CdMgC$_{2}$N$_{4}$ (R$\bar{3}$m), 2/2 superlattice | PBEsol | cell volume per atom 12.0 Å³/atom
Al$_{4}$NP$_{3}$ (Amm2), under an applied pressure of 8 GPa | r2SCAN | lowest zone-center optical phonon frequency (negative if imaginary) 93.52 1/cm
silicon diselenide (SiSe$_{2}$) (Ibam), under an applied pressure of 6 GPa | HSE06+D3 | longest center-to-vertex distance in the Se coordination polyhedron 2.252 angstrom | relative volume variation -25.11 %
IrLa$_{6}$O$_{12}$ (R$\bar{3}$), uniaxial ε_[0001] = +2.4%, ε$_{⊥}$ = 0 | PBEsol | net spin moment 0.16 μB per atom
HfTa4Mo (P-1) | PBEsol | cell volume per atom 17.8 Å³/atom
Pd$_{5}$Co (P$\bar{6}$2m), ε$_{biax}$ = +0.75% in the (10$\bar{1}$0) plane | MEAM (force field) (remark: without LO-TO splitting) | maximum zone-center phonon frequency (no LO-TO splitting) 233 1/cm
Ga$_{3}$GdO$_{6}$ (R3) | HSE06 | bulk modulus B$_{0}$ 184 GPa
KRbSe (P4/nmm) | PBEsol | cell volume per atom 36.1 Å³/atom
W$_{4}$ZrSc (F$\bar{4}$3m) | LDA | density of states N(E) averaged over approximately E$_{F}$ ± 0.2 eV 0.646 states/eV per atom
indium phosphate (InPO$_{4}$) (Cmmm) | PBEsol+D3(BJ) | orientationally averaged effective hole mass (harmonic average) 1.461 m_0
lead scandium niobate (Pb$_{2}$ScNbO$_{6}$) (R$\bar{3}$) | LDA (remark: doubtful: it includes the strain energy of another functional's geometry) | enthalpy of formation -2.63 eV per atom
hexagonal vanadium diboride, uniaxial ε_[0001] = +3%, ε$_{⊥}$ = 0 | r2SCAN | average nearest-neighbor distance ⟨d$_{NN}$⟩ 1.922 angstrom | d$_{min}$(B–first shell) 1.723 angstrom | longest center-to-vertex distance in the B coordination polyhedron 1.723 angstrom
SnHgCu$_{2}$STe$_{3}$ (Cm) | PET-OMat-S (machine-learned potential) | enthalpy of formation -0.18 eV per atom
Lu$_{3}$Ca (P$\bar{6}$m2) | PBEsol | ρλ figure of merit for c-axis transport 25.07 10⁻¹⁶ Ω m²
Hg$_{6}$BeSe$_{5}$Te$_{2}$ (R3m) | SevenNet-l3i5 (machine-learned potential) | bulk modulus B$_{0}$ 42 GPa
Mg6InAl (Amm2) | r2SCAN+rVV10 | cell volume per atom 21.4 Å³/atom
In6As5Sb (P3m1) | PET-MAD-S 1.6 (machine-learned potential) | lowest zone-center optical phonon frequency (negative if imaginary) 26.59 1/cm | direction-averaged lattice contribution to the thermal conductivity at 300 K 11.88 W/m-K | κ$_{lat}$ ⊥ c at 300 K 12.85 W/m-K | lattice thermal conductivity κ$_{L}$ along c at 300 K 9.929 W/m-K | isotopically pure lattice thermal conductivity κ$_{pure}$ at 300 K, averaged over x, y and z 11.90 W/m-K
Y$_{2}$N (P$\bar{3}$m1) | PBEsol | product of resistivity and electron mean free path in the ab plane 10.32 10⁻¹⁶ Ω m² | ρλ figure of merit for c-axis transport 18.61 10⁻¹⁶ Ω m²
YZn2Ge (Amm2) | PET-OMat-S (machine-learned potential) | enthalpy of formation -0.42 eV per atom
Cd$_{4}$S$_{2}$SeTe (I$\bar{4}$2m) | Stillinger-Weber (force field) (remark: without LO-TO splitting) | maximum zone-center phonon frequency (no LO-TO splitting) 365 1/cm
dimanganese arsenide (Mn$_{2}$As) (P4/nmm) | r2SCAN | unit-cell edge length a 3.796 angstrom | unit-cell parameter c 6.526 angstrom | density 6.527 g cm⁻³ | average nearest-neighbor distance ⟨d$_{NN}$⟩ 2.582 angstrom; vs lab value: a = 3.769, c = 6.278 Å
ZrNiO$_{3}$ (R$\bar{3}$), ε$_{biax}$ = +0.5% in the (10$\bar{1}$0) plane | rigid-ion Morse (force field) | cell volume per atom 11.8 Å³/atom
Zr$_{4}$CN$_{3}$ (P$\bar{3}$m1) | r2SCAN+SOC | density of states N(E) averaged over approximately E$_{F}$ ± 0.2 eV 0.259 states/eV per atom
CuNi (Amm2), with the lattice vectors of RhCu | PBEsol+DMFT | theoretical band gap 0.00 eV
GaAlSc$_{6}$N$_{2}$ (Fm$\bar{3}$m) | LDA | density of states N(E) averaged over approximately E$_{F}$ ± 0.2 eV 0.470 states/eV per atom
rubidium hydrogen selenide (RbHSe) (P$\bar{1}$) | r2SCAN | maximum phonon frequency at Γ (simulation cell) 2364 1/cm
Sn$_{2}$PdSrSi (I4mm) | MS1 | cell volume per atom 23.4 Å³/atom
zirconium monogermanide (ZrGe) (Cmcm) | PBEsol | cell volume per atom 18.3 Å³/atom
ordered MgS$_{0.5}$Te$_{0.5}$ (P3m1), ε$_{biax}$ = +0.75% in the (0001) plane | PBEsol | lowest zone-center optical phonon frequency (negative if imaginary) 61.36 1/cm
Zn$_{4}$Cd$_{2}$Se$_{4}$STe (P1) | PET-MAD-S 1.6 (machine-learned potential) | bulk modulus B$_{0}$ 55 GPa
ordered ScSe$_{0.5}$Te$_{0.5}$ (R$\bar{3}$m) | r2SCAN | cell volume per atom 22.8 Å³/atom
SmKSe$_{2}$ (R$\bar{3}$m), under an applied pressure of 1 GPa | SCAN+rVV10 | cell volume per atom 29.2 Å³/atom